{"formula": "Hf11NiO24", "sg": "No. 2", "case": "species: CO2", "xc": "r²SCAN", "energy liberated on incorporation of CO2 [eV per molecule]": 0.36, "relative mass taken up as CO2 in the first step [%]": 1.8}
{"formula": "MgZr3C2N2", "sg": "R-3m", "xc": "r²SCAN", "average volume per atom [Å³ per atom]": 12.3}
{"formula": "ordered Mg0.75Zn0.25O", "sg": "No. 139", "xc": "r2SCAN+rVV10", "bulk modulus K [GPa]": 176}
{"formula": "CuH2S4(201) surface", "sg": "No. 12", "xc": "r2SCAN+rVV10", "γ_surf [J/m2]": 0.24}
{"formula": "Sc7HfV7O32C(100) surface", "sg": "No. 8", "xc": "r²SCAN", "γ_surf [J/m2]": 0.87}
{"formula": "In2ZnAs2Te", "sg": "No. 156", "xc": "r2SCAN+rVV10", "average volume per atom [Å³ per atom]": 28.2}
{"formula": "KLiGe4Si2P6", "sg": "Pm", "xc": "r²SCAN", "calculated E_g [eV]": 1.66}
{"formula": "Mg9Te2Se5S2", "sg": "No. 31", "xc": "r²SCAN", "rigidity modulus [GPa]": 17, "modulus of elasticity in tension [GPa]": 46}
{"formula": "CaSiO3", "sg": "No. 63", "xc": "r²SCAN", "net magnetic moment μ [Bohr magnetons per atom]": 0.00}
{"formula": "ordered CdTe0.75Se0.25", "sg": "No. 25", "xc": "HSE06 with spin-orbit coupling where it matters, at 300 K", "hole density-of-states effective mass (HSE06) [m_0]": 0.48}
{"formula": "Ir3O8", "sg": "No. 148", "xc": "r²SCAN", "formation energy [eV/atom]": -0.63}
{"formula": "GaTi3N", "sg": "No. 63", "xc": "r²SCAN", "bulk modulus K [GPa]": 167}
{"formula": "Mn4O7", "sg": "R-3", "xc": "r2SCAN+U", "net magnetic moment μ [Bohr magnetons per atom]": 0.00}
{"formula": "UTh2Y2O10", "sg": "No. 166", "xc": "r²SCAN", "average volume per atom [Å³ per atom]": 13.6}
{"formula": "LaKO2", "sg": "No. 166", "xc": "r2SCAN+rVV10", "average volume per atom [Å³ per atom]": 18.3, "measured": "volume = 18.49 Å³/atom (diffraction)"}
{"formula": "Hf8MgN8Cl8", "sg": "No. 148", "xc": "r²SCAN", "mass per unit volume [g/cm³]": 6.35, "energy relative to competing phases [meV/atom]": 306, "cohesive energy E_c [eV/atom]": 5.85, "total density of states (TDOS) at E_F [per eV per atom]": 0.40}
{"formula": "Ac2Pb2O7(110) surface", "sg": "No. 227", "xc": "r2SCAN+rVV10", "IP [eV]": 4.25}
{"formula": "KMg3AsTe2", "sg": "P63/mmc", "case": "Li on Mg's site", "xc": "r2SCAN, against HSE06's band edges", "acceptor ionization energy [eV]": 0.64, "deepest defect level measured from the nearest band edge [eV]": 0.64, "acceptor-related emission peak energy [eV]": 1.65, "classical energy barrier to non-radiative capture at the defect [eV]": 2.44}
{"formula": "N8H32ClO32I7", "sg": "No. 5", "xc": "HSE06+D3", "formation energy [eV/atom]": -0.39}
{"formula": "Cu2NiAl", "sg": "Pmma", "case": "(100) surface, no spin", "xc": "r²SCAN", "WF [eV]": 4.87}
{"formula": "BaGe4O9", "sg": "Pnc2", "xc": "HSE", "calculated E_g^dir [eV]": 5.13, "calculated band gap including spin-orbit coupling [eV]": 5.12}
{"formula": "CuKS(301) surface", "sg": "No. 62", "xc": "r²SCAN", "remark": "perhaps lowered by a distortion", "γ_surf [J/m2]": 0.31}
{"formula": "VMgLiO4", "sg": "No. 82", "xc": "PBE0", "average volume per atom [Å³ per atom]": 13.1, "measured": "VMgLiO4 (Cmcm): volume = 10.80 Å³/atom (293 K, diffraction)"}
{"formula": "Zr4ScBi2N4", "sg": "No. 164", "xc": "r²SCAN", "mass per unit volume [g/cm³]": 8.13, "energy relative to competing phases [meV/atom]": 56, "cohesive energy E_c [eV/atom]": 6.10, "total density of states (TDOS) at E_F [per eV per atom]": 0.35}
{"formula": "keatite (SiO2)", "sg": "No. 96", "xc": "DD-r2SCANH", "calculated E_g [eV]": 10.40, "measured": "SiO2 (amorphous, fused silica): band gap = 9.0 eV (298 K)"}
{"formula": "SnZnCs2Se4", "sg": "No. 13", "xc": "HSE", "calculated E_g^dir [eV]": 2.84}
{"formula": "VAgRb2Se4(012) surface", "sg": "No. 70", "xc": "r2SCAN+rVV10", "remark": "perhaps lowered by a distortion", "γ_surf [J/m2]": 0.14}
{"formula": "Os4ZnAl6Si", "sg": "C2", "case": "(101) surface", "xc": "r²SCAN", "γ_surf [J/m2]": 2.24}
{"formula": "Al2CuLi6(10-11) surface", "sg": "No. 166", "xc": "r²SCAN", "γ_surf [J/m2]": 0.79}
{"formula": "ThPd2La4Te8", "sg": "No. 5", "xc": "G0W0 with spin-orbit coupling", "calculated E_g [eV]": 1.12}
{"formula": "CsTa28Nb16Bi8", "sg": "Amm2", "xc": "r²SCAN", "elongation of the Wulff shape": 1, "equilibrium crystal shape (ECS) flatness": 12.70, "relative area of the most exposed facet family in the Wulff construction [%]": 88, "surface energy weighted by Wulff facet area fractions [J/m2]": 0.33, "sphericity of the equilibrium crystal shape": 0.38}
{"formula": "BiBO3", "sg": "P63", "xc": "r²SCAN", "remark": "with spin-orbit coupling", "energy relative to competing phases [meV/atom]": 43}